PET-OMat-S (machine-learned potential) predicts that Ir8Ge [I4/mmm] ((110) in-plane biaxial strain of +3%) has a volume of 14.9 Å³ per atom. DFT-HSE06 gives Cs4AuH3 [Fmmm] (Fmm2 order) a volume of 38.2 Å³ per atom. DFT-r2SCAN gives Y4Hf2As5P [Cm] (-2.4% uniaxial deformation along [010]) a volume of 22.1 Å³ per atom. DFT-PBEsol gives Ti2GaC MAX phase [P6_3/mmc] (-2.4% uniaxial deformation along [0001]) a volume of 13.2 Å³ per atom. DFT-r2SCAN gives Ta3PdSi3 [C2/m] a volume of 15.2 Å³ per atom. SevenNet-l3i5 (machine-learned potential) predicts that infinite-layer SrCuO2 [P4/mmm] has a volume of 13.6 Å³ per atom. PBEsol+D3(BJ)-ATM gives LaBi2O4Cl [P4/mmm] ((001) in-plane biaxial strain of -0.5%) a volume of 16.8 Å³ per atom. DFT-r2SCAN predicts that Ni2CuAl [P4/mmm] has a volume of 11.2 Å³ per atom. DFT-HSE06 gives CrTa4NbGe6 [P2/m] a volume of 17.7 Å³ per atom. DFT-PBEsol predicts that Hf4CN [I4_1md] has a volume of 15.5 Å³ per atom. DFT (LDA) predicts that rock-salt SnS [Fm-3m] has a volume of 23.1 Å³ per atom. When it is measured, the volume is 24.39 Å³/atom (diffraction). r²SCAN+D3(BJ) predicts that Zr2Sn3Se10 [C2/m] (-1.6% uniaxial strain along [010]) has a volume of 26.0 Å³ per atom. DFT-r2SCAN predicts that AgZnBi [C2/m] ((010) in-plane biaxial strain of +2.4%) has a volume of 23.4 Å³ per atom. DFT-PBEsol gives FePd4Ni4 [I4/mmm] ((110) in-plane biaxial strain of +3%) a volume of 12.8 Å³ per atom. DFT-PBEsol gives TaNbN [Cm] a volume of 13.1 Å³ per atom. rev-vdW-DF2 gives NbSe2 [R3m] a volume of 21.5 Å³ per atom. When NbSe2 (P-6m2) is measured, the volume is 22.24 Å³/atom (diffraction). DFT-r2SCAN predicts that UPSe [P4/nmm] has a volume of 21.7 Å³ per atom. Measurements on it find a volume of 21.30 Å³/atom (diffraction). DFT-r2SCAN gives Ta7V [Pmmm] ((100) in-plane biaxial strain of -0.8%) a volume of 17.4 Å³ per atom. DFT-PBEsol predicts that Ni3Ag [Pm-3m] has a volume of 11.9 Å³ per atom. r²SCAN-L predicts that LuGa2Al2 [I4/mmm] ((001) in-plane biaxial strain of +2%) has a volume of 18.6 Å³ per atom. DFT-r2SCAN gives Sn2SiSe3S [Cm] (ordered, space group Cm, 56% unlike pairs) a volume of 30.4 Å³ per atom. DFT-r2SCAN gives Ti8Ir3Ag [P4/mmm] a volume of 15.8 Å³ per atom. DFT-PBEsol gives Sr2ZrO2Te2 [I4/mmm] a volume of 22.2 Å³ per atom. rVV10 gives C2H4Bi4 [Cc] a volume of 21.3 Å³ per atom. DFT-PBEsol predicts that La4RhAg2In [R-3m] ((0001) in-plane biaxial strain of +3%) has a volume of 26.8 Å³ per atom. rVV10 gives C2H4P4 [Cc] a volume of 16.2 Å³ per atom. PET-MAD-S 1.6 (machine-learned potential) gives Pb5Ge2Sn3 [Imm2] a volume of 35.8 Å³ per atom. SCAN+rVV10 gives AgCuBi [I4/mmm] (+1.2% uniaxial strain along [100]) a volume of 19.7 Å³ per atom. DFT-PBEsol predicts that Ag2GeS3 [Cmc2_1] has a volume of 21.6 Å³ per atom. When Ag2GeS3 (Cmc21) is measured, the volume is 22.06 Å³/atom (diffraction). DFT-PBEsol predicts that Cu4AuIn [C2/m] has a volume of 13.9 Å³ per atom. DFT-PBEsol predicts that HgSnSTe [R3m] has a volume of 25.3 Å³ per atom. DFT-PBEsol gives MnHfF6 [R-3] a volume of 16.9 Å³ per atom.